Crystal  Symmetry  System  Theory  Cell volume per atom [Å3/atom]  measured
gamma-gallium(II) selenide  R3m, no. 160  uniaxial [1-100] strain of +1.6%  MACE-MPA-0+D3(BJ) (machine-learned potential)  24.8  unstrained GaSe (P63/mmc): volume = 24.13 Å³/atom (diffraction)